DFT results

With LDA, we obtain for Al4ZrC4 in P-3m1 a density of states within about 0.4 eV of the Fermi level of 0.119 states/eV per atom.
Calculations on TaPtSe4 in P2/m with rev-vdW-DF2 yield a volume of 23.1 Å³ per atom.
With GGA-PBEsol, we obtain for Mg4Bi2Se in P4/mmm a volume of 28.0 Å³ per atom.
Calculations on a two-dimensional (2D) nanosheet of SnSe (in-plane ε_xx = ε_yy = +0.75%) with HSE06@PBE yield a calculated band gap of 1.23 eV.
Measurements on ZrO2 (monoclinic, P21/c) find a shear modulus of 96.5 GPa. Measurements on ZrO2 (phase not stated) find a Young's modulus of 190 GPa (298 K), a Poisson's ratio of 0.3 (commercial gauge block ceramic) and a longitudinal speed of sound of 7020 m/s (ceramic, sample density 5.70 g/cm3). With GGA-PBEsol, we obtain for anatase-type ZrO2 a shear modulus (Hill average) of 37.59 GPa, a Young's modulus (Hill average) of 105.6 GPa, an energy relative to the rutile structure of -23.84 meV/atom, a Poisson's ratio (Hill average) of 0.404 and a longitudinal speed of sound in a polycrystal of 6.984 km/s.
With GGA-PBEsol, we obtain for CuGa2SiN4 in P-6m2 (+0.75% biaxial strain parallel to (0001)) a volume of 10.4 Å³ per atom.
With MS2, we obtain for CdInS2Cl in P2/m (remark: doubtful: it includes the strain energy of another functional's geometry) a formation energy of -0.62 eV per atom.
Calculations on MgGe3O7 in C2 with r²SCAN yield a volume of 11.1 Å³ per atom.
Experimentally, PtS2 (P-3m1) has a highest zone-centre phonon of 343 cm⁻¹ (film, Raman). Calculations on PtS2 in P-3m1 (-1.6% biaxial strain in the (0001) plane) with LDA (remark: without LO-TO splitting) yield a highest zone-center phonon frequency of 342 cm⁻¹.
Measurements on Fe (Im-3m) find a bulk modulus of 168.3 GPa (bcc). With LAK, we obtain for bcc Fe in Im-3m (remark: doubtful) a bulk modulus of 153 GPa.
Calculations on BaAl2SnO6 in I-42m with r²SCAN yield a lattice constant a of 5.406 Å, a lattice constant c of 7.485 Å, a density of 6.164 g/cm³ and a mean distance to the nearest neighbour of 2.019 Å.
With GGA-PBE, we obtain for rock-salt CuO (at 4 gigapascals) a density of states at the Fermi level of 0.739 states/eV per atom and a mean Fermi velocity of 4.621 10⁵ m/s.
Calculations on TaNbC2 in P-6m2 (uniaxial strain ε = +3% along [11-20]) with GGA-PBE yield a calculated band gap of 0.00 eV.
Calculations on Nb2CN in P4/nmm (-1.6% uniaxial strain along [001]) with PET-OMAD-S (machine-learned potential) yield a volume of 10.7 Å³ per atom.
Calculations on LuLaRu6Sn4 in P6/mmm (at 3 gigapascals) with r²SCAN (remark: doubtful) yield a density of states within about 0.4 eV of the Fermi level of 0.827 states/eV per atom.
With GGA-PBEsol, we obtain for AlGaP2Se8 in C2 a hole mass (harmonic mean over directions) of 0.461 m_e, a shear modulus (Hill average) of 13.74 GPa, a Young's modulus (Hill average) of 34.17 GPa, a Poisson's ratio (Hill average) of 0.244 and a longitudinal speed of sound in a polycrystal of 3.034 km/s.
Calculations on Rb5AgTe3 in P-62m (at 4 GPa) with PBE+D3(BJ) yield a calculated smallest direct gap of 0.989 eV.
With GGA-PBE, we obtain for Sc5FeSb3 in P6_3/mcm a spin polarisation near the Fermi level of -8.69 % and a largest spin moment on one atom of 1.735 μB.
Calculations on Si3GeSn2 in Imm2 with GGA-PBEsol yield a density of states within about 0.2 eV of the Fermi level of 0.090 states/eV per atom.
Experiment gives GaAlO3 (alloy, R-3c) a band gap of 6.45 eV (film, XPS energy-loss onset). Calculations on GaAlO3 in R3 with GGA-PBEsol yield a calculated smallest direct gap of 3.611 eV.
With r2SCAN+rVV10, we obtain for a two-dimensional (2D) nanosheet of CaPb3I8 (in-plane ε_xx = ε_yy = +1.5%) an ionization potential of 6.71 eV.
Calculations on NaBaF3 in Pm-3m with AM05 yield a calculated smallest direct gap of 6.124 eV.
Calculations on In3AlP4 in Pmm2 with PET-OMat-S (machine-learned potential) yield a volume of 24.9 Å³ per atom.
Experiment gives CdI2 (CdI2 type, P-3m1) a formation enthalpy of -204 kJ/mol, or -0.705 eV/atom. Calculations on CdI2 in R3m with PBE+D3 yield a formation energy of -0.95 eV per atom.